DFT results

At the MACE-MPA-0 (machine-learned potential) level, titanium vanadium oxide (Ti3VO8) [No. 8] shows a shear modulus (Hill average) of 55.24 GPa, a Young's modulus (Hill average) of 148.3 GPa, a Poisson's ratio (Hill average) of 0.342, a longitudinal speed of sound in a polycrystal of 7.949 km/s, a transverse speed of sound in a polycrystal of 3.893 km/s and an elastic Debye temperature of 564.8 K. At the PET-OMat-S (machine-learned potential) level, tantalum vanadium carbide (TaVC2) [No. 123] (with the lattice vectors of TaNbC2) shows a shear modulus (Hill average) of 142.2 GPa, a Young's modulus (Hill average) of 345.4 GPa, an elastic constant C11 of 402.9 GPa, an elastic constant C12 of 106.1 GPa, an elastic constant C13 of 104.3 GPa and an elastic constant C33 of 381.9 GPa. According to PET-OMAD-S (machine-learned potential), ordered In0.2Al0.8P0.5Sb0.5 [No. 8] has a shear modulus (Hill average) of 29.43 GPa, a Young's modulus (Hill average) of 76.02 GPa, a Poisson's ratio (Hill average) of 0.291, a Vickers hardness (empirical estimate) of 4.445 GPa, a longitudinal speed of sound in a polycrystal of 5.014 km/s and a transverse speed of sound in a polycrystal of 2.720 km/s. According to PET-MAD-S 1.6 (machine-learned potential), TiVCN [P4/mmm] has a shear modulus (Hill average) of 148.7 GPa, a Young's modulus (Hill average) of 371.7 GPa, an elastic constant C11 of 448.4 GPa, an elastic constant C12 of 202.6 GPa, an elastic constant C13 of 106.3 GPa and an elastic constant C33 of 506.9 GPa. According to PET-OMat-S (machine-learned potential), ordered Mg0.4Cd0.6S0.8Se0.2 [No. 44] has a shear modulus (Hill average) of 36.87 GPa and a Young's modulus (Hill average) of 93.91 GPa. At the SevenNet-l3i5 (machine-learned potential) level, NbMnCoIn [F-43m] shows a shear modulus (Hill average) of 26.33 GPa, a Young's modulus (Hill average) of 74.47 GPa, an elastic constant C11 of 170.2 GPa, an elastic constant C12 of 131.1 GPa, an elastic constant C44 of 32.13 GPa and a Poisson's ratio (Hill average) of 0.414. According to SevenNet-l3i5 (machine-learned potential), Sr2HfTiN4 [C2/m] has a shear modulus (Hill average) of 92.42 GPa and a Young's modulus (Hill average) of 226.6 GPa. According to vdW-DF-cx, zinc-blende GaSb [F-43m] has a shear modulus (Hill average) of 29.12 GPa, a Young's modulus (Hill average) of 73.23 GPa, an elastic constant C11 of 77.50 GPa, an elastic constant C12 of 36.66 GPa, an elastic constant C44 of 36.94 GPa and a Poisson's ratio (Hill average) of 0.257. As measured, it has a shear modulus of 34 GPa (polycrystal, 298 K), a Young's modulus of 76 GPa (cubic, 298 K), a C11 of 89.7 GPa (single crystal, 298 K, adiabatic), a C12 of 40.33 GPa (cubic, single crystal, 298 K), a C44 of 43.3 GPa (cubic, 298 K) and a Poisson's ratio of 0.31 (zincblende). According to MACE-MPA-0 (machine-learned potential), PdAl intermetallic [No. 221] (with the lattice vectors of PdCu) has a shear modulus (Hill average) of 49.01 GPa, a Young's modulus (Hill average) of 136.0 GPa, an elastic constant C11 of 224.7 GPa, an elastic constant C12 of 188.6 GPa, an elastic constant C44 of 93.08 GPa and a Poisson's ratio (Hill average) of 0.387. At the vdW-DF2 level, ordered Sn0.5Ge0.25Si0.25 [No. 115] shows a shear modulus (Hill average) of 25.64 GPa, a Young's modulus (Hill average) of 61.69 GPa, an elastic constant C11 of 71.16 GPa, an elastic constant C12 of 10.78 GPa, an elastic constant C13 of 21.84 GPa and an elastic constant C33 of 60.52 GPa. According to PET-OMat-S (machine-learned potential), manganese ruthenium cobalt silicide (MnRuCo2Si2) [No. 164] has a shear modulus (Hill average) of 94.95 GPa, a Young's modulus (Hill average) of 246.9 GPa, an elastic constant C11 of 362.1 GPa, an elastic constant C12 of 152.7 GPa, an elastic constant C13 of 128.9 GPa and an elastic constant C33 of 316.9 GPa. At the EAM (force field) level, Ag3Al5 [P4/mmm] shows a shear modulus (Hill average) of 28.69 GPa, a Young's modulus (Hill average) of 78.64 GPa, an elastic constant C11 of 130.9 GPa, an elastic constant C12 of 89.92 GPa, an elastic constant C13 of 86.95 GPa and an elastic constant C33 of 123.0 GPa. According to PET-MAD-S 1.6 (machine-learned potential), Al [No. 225] (fcc (A1) input geometry) has a shear modulus (Hill average) of 31.26 GPa, a Young's modulus (Hill average) of 83.37 GPa and an energy relative to the hcp structure of -48.13 meV/atom. Measurements on it find a shear modulus of 26.5 GPa (fcc, polycrystal) and a Young's modulus of 69 GPa (293 K). According to PET-OMAD-S (machine-learned potential), BeCd2Se2Te [No. 156] has a shear modulus (Hill average) of 19.53 GPa, a Young's modulus (Hill average) of 52.13 GPa, an elastic constant C11 of 79.01 GPa, an elastic constant C12 of 36.12 GPa, an elastic constant C13 of 36.22 GPa and an elastic constant C33 of 101.3 GPa. According to MACE-MPA-0 (machine-learned potential), Mg2HgIn2Ga [Pm] has a shear modulus (Hill average) of 5.94 GPa, a Young's modulus (Hill average) of 16.93 GPa, a Poisson's ratio (Hill average) of 0.426, a longitudinal speed of sound in a polycrystal of 2.636 km/s, a transverse speed of sound in a polycrystal of 0.949 km/s and an elastic Debye temperature of 112.8 K. At the SevenNet-l3i5 (machine-learned potential) level, CoPd3 intermetallic [No. 221] (with the lattice vectors of Pd3Ir) shows a shear modulus (Hill average) of 56.98 GPa, a Young's modulus (Hill average) of 152.8 GPa, an elastic constant C11 of 202.1 GPa, an elastic constant C12 of 139.1 GPa, an elastic constant C44 of 84.74 GPa and a Poisson's ratio (Hill average) of 0.341. According to GFN1-xTB (tight binding), diamond cubic Si has a shear modulus (Hill average) of 47.07 GPa, a Young's modulus (Hill average) of 119.0 GPa, an energy relative to the C2/m structure of -86.29 meV/atom, a Poisson's ratio (Hill average) of 0.264 and a Vickers hardness (empirical estimate) of 7.108 GPa. In the lab, Si (Fd-3m) shows a shear modulus of 66.2 GPa, a Young's modulus of 169 GPa (diamond, 298 K, in the (111) plane), a Poisson's ratio of 0.27 (diamond, single crystal, 300 K) and a Vickers hardness of 12 GPa. At the MACE-MPA-0 (machine-learned potential) level, Ti4IrCu3 intermetallic [No. 123] shows a shear modulus (Hill average) of 25.10 GPa, a Young's modulus (Hill average) of 70.94 GPa, an elastic constant C11 of 144.9 GPa, an elastic constant C12 of 142.3 GPa, an elastic constant C13 of 128.4 GPa and an elastic constant C33 of 143.1 GPa. At the MACE-MPA-0 (machine-learned potential) level, BC2P [No. 17] shows a shear modulus (Hill average) of 107.3 GPa and a Young's modulus (Hill average) of 264.3 GPa. According to PBE, InGaAsSb [P3m1] has a shear modulus (Hill average) of 24.19 GPa, a Young's modulus (Hill average) of 61.55 GPa, an elastic constant C11 of 77.21 GPa, an elastic constant C12 of 31.62 GPa, an elastic constant C13 of 21.91 GPa and an elastic constant C33 of 100.8 GPa. According to PET-OMAD-S (machine-learned potential), zinc-blende SiGe [F-43m] has a shear modulus (Hill average) of 46.46 GPa, a Young's modulus (Hill average) of 116.0 GPa and an energy relative to the R-3m structure of -3.17 meV/atom. According to PBE, SrScGeH [P-6m2] has a shear modulus (Hill average) of 27.40 GPa, a Young's modulus (Hill average) of 69.25 GPa, a Poisson's ratio (Hill average) of 0.264, a longitudinal speed of sound in a polycrystal of 4.625 km/s, a transverse speed of sound in a polycrystal of 2.621 km/s and an elastic Debye temperature of 312.2 K. At the SevenNet-l3i5 (machine-learned potential) level, ordered In0.4Ga0.6Sb [No. 5] shows a shear modulus (Hill average) of 15.68 GPa, a Young's modulus (Hill average) of 40.27 GPa, a Poisson's ratio (Hill average) of 0.284, a Vickers hardness (empirical estimate) of 2.367 GPa, a longitudinal speed of sound in a polycrystal of 3.108 km/s and a transverse speed of sound in a polycrystal of 1.706 km/s. According to Stillinger-Weber (force field), Zn4S3Te [Cm] has a shear modulus (Hill average) of 33.49 GPa and a Young's modulus (Hill average) of 88.92 GPa.